[PET-OMat-S (machine-learned potential)] rhombohedral Hg₂Mg₂Se₅Zn (R3m): volume = 27.8 Å³ per atom
[rev-vdW-DF2] SnTi2Te3Se3 (P3m1), on the lattice of SnPd2Te3Se3: mean distance to the nearest neighbour = 2.696 Å, mean distance from the Ti site to its 6 nearest neighbours = 2.688 Å
[PBEsol+D3(BJ)] cubic FK₃S (Pm-3m): volume = 23.5 Å³ per atom
[HSE] tetragonal RuTa, uniaxial [001] strain of -0.75%: calculated band gap = 0.00 eV
[r2SCAN-L] orthorhombic HgMgTe₄Zn₂ (Aem2): hole mass (harmonic mean over directions) = 0.263 m_e
[HSE06+D3(BJ)] alpha-oxygen, -1.5% (100) biaxial strain: mean electron mass = 1.92 electron masses
[BEEF-vdW] monoclinic S₁₀SnZr₄ (C2/m) (remark: doubtful: it includes the strain energy of another functional's geometry): energy of formation = -1.36 eV per atom
[GGA-PBEsol] tetragonal Cd₂O₈STe (P-4m2), under an applied pressure of 1 GPa (remark: doubtful: the cell may not be fully relaxed): calculated smallest direct gap = 2.141 eV
[AM05] tetragonal MoPd₂ (I4/mmm): density of states within about 0.4 eV of the Fermi level = 0.747 states/eV per atom
[HSE06+D3] monoclinic C₂F₆Se (P2₁/m), under an applied pressure of 3 GPa: calculated smallest direct gap = 4.422 eV
[HSE] monoclinic AsCu₃S₄ (Pm) (remark: doubtful: it includes the strain energy of another functional's geometry): energy of formation = -0.14 eV per atom [measured: AsCu3S4 (Pmn21): formation enthalpy -172.2 kJ/mol (powder, 298 K, EMF)]
[GGA-PBEsol] tetragonal AgAuLa (I4mm): density of states within about 0.2 eV of the Fermi level = 0.524 states/eV per atom, mean Fermi velocity = 5.920 10⁵ m/s
[PET-OMat-S (machine-learned potential)] hexagonal Ge₂Ir₃Nb₃Si (P-62m): lowest optical phonon at the zone centre (negative if imaginary) = 51.69 cm⁻¹
[PET-OMat-S (machine-learned potential)] orthorhombic Co₂Pd₃RuSi₃ (Amm2): volume = 13.2 Å³ per atom
[r2SCAN+D3(BJ)] triclinic C₆H₃I₂NSe₃ (P-1): longest distance from I to its first shell of neighbours = 2.106 Å
[r²SCAN] In3Al2P3As2 (R3m), at 2 GPa: hole mass (harmonic mean over directions) = 0.241 m_e
[AM05] stannite-type Cu₂SiTe₄Zn: volume = 26.2 Å³ per atom
[rVV10] monoclinic C₆H₂I₄ (P2₁/c): mean distance from the I site to its first shell of neighbours = 2.133 Å
[rSCAN] tetragonal Al₂Ca₂Cu₅ (P4/mmm) (remark: doubtful): density of states within about 0.2 eV of the Fermi level = 0.477 states/eV per atom
[GGA-PBEsol] tetragonal AlCl₆Rb₂Tl (P4/mmm): volume = 30.4 Å³ per atom
[r²SCAN] trigonal S₇Sb₄Si (P-3m1) (remark: doubtful: it includes the strain energy of another functional's geometry): energy of formation = -0.17 eV per atom
[AM05] Pb2SiC (R3m) (remark: doubtful: it includes the strain energy of another functional's geometry): energy of formation = 0.65 eV per atom
[BEEF-vdW] monoclinic NbS₄Ti (C2/m): density of states within about 0.4 eV of the Fermi level = 0.371 states/eV per atom
[MACE-MPA-0 (machine-learned potential)] Nb4WCr3N4 (Amm2), +1% uniaxial strain along [100]: energy relative to the unstrained cell = 1.056 meV/atom, uniaxial stress, positive in tension = 2.935 GPa